Simulation summary

BiPb2ScO6 in Fm-3m
functional: PBEsol
atomic volume: 14.1 Å^3/atom

PdBa2H6 in Cmce
functional: PET-MAD-S 1.6 (machine-learned potential)
atomic volume: 14.1 Å^3/atom

Pt3Ag in Cmmm
functional: PBEsol
atomic volume: 15.3 Å^3/atom
lab value: Pt3Ag (Pm-3m): volume 14.83 Å³/atom (diffraction)

AlIn3P2N2 in Ima2
functional: PBE
atomic volume: 19.4 Å^3/atom

BiCuSeO in P4/nmm
functional: r2SCAN
atomic volume: 17.3 Å^3/atom

copper cobalt tin sulfide (Cu2CoSnS4) in Fmm2, +3% uniaxial strain along [010]
functional: PET-OMat-S (machine-learned potential)
atomic volume: 19.9 Å^3/atom
lab value: unstrained Cu2CoSnS4 (I-42m): volume 19.63 Å³/atom (diffraction)

ZnMgO2 in R-3m, +1% uniaxial strain along [1-100]
functional: PET-OMAD-S (machine-learned potential)
atomic volume: 9.6 Å^3/atom

SnZnO2 in P4mm, at 4 GPa
functional: rev-vdW-DF2
atomic volume: 15.0 Å^3/atom

TiHfSrBaO6 in Cm, +1% uniaxial strain along [001]
functional: PBE
atomic volume: 13.6 Å^3/atom

Zn5CdS6 in P3m1
functional: PBE
atomic volume: 21.0 Å^3/atom

MoW2Si6 in C222, -0.5% biaxial strain in the (010) plane
functional: PBEsol
atomic volume: 13.2 Å^3/atom

WHfCSi in R3m
functional: r2SCAN
atomic volume: 14.2 Å^3/atom

ZnNiO2 in R-3m
functional: LDA
atomic volume: 9.0 Å^3/atom

ZrTaC in P3m1
functional: PET-OMat-S (machine-learned potential)
atomic volume: 15.5 Å^3/atom

Mn2Sr3Ba3N6 in P-6, +4.5% biaxial strain in the (0001) plane
functional: PET-OMat-S (machine-learned potential)
atomic volume: 23.3 Å^3/atom

TaBiBa2O6 in I4/m
functional: LDA
atomic volume: 15.1 Å^3/atom

cubic aluminum arsenide, -1.5% biaxial strain in the (110) plane
functional: PBEsol
atomic volume: 22.5 Å^3/atom
lab value: unstrained AlAs (F-43m): volume 22.67 Å³/atom (diffraction)

Sn8AuCo in C222
functional: PBEsol
atomic volume: 23.1 Å^3/atom

rock-salt aluminum nitride
functional: WC
atomic volume: 8.4 Å^3/atom
lab value: AlN (P63mc): volume 10.43 Å³/atom (diffraction)

ZnHg4Se5 in R3m
functional: CHGNet 0.3.0 (machine-learned potential)
atomic volume: 29.3 Å^3/atom

WMoS4 in P-6m2
functional: MACE-MPA-0+D3(BJ) (machine-learned potential)
atomic volume: 17.9 Å^3/atom

CuAgCl2 in R-3m, at 8 GPa
functional: PBE
atomic volume: 17.1 Å^3/atom

TiZrN2 in P4/mmm, +3% uniaxial strain along [001]
functional: vdW-DF-cx
atomic volume: 11.0 Å^3/atom

GaTh in Pnma, -1.5% uniaxial strain along [001]
functional: r2SCAN
atomic volume: 25.6 Å^3/atom
lab value: unstrained GaTh (Pnma): volume 25.58 Å³/atom (diffraction)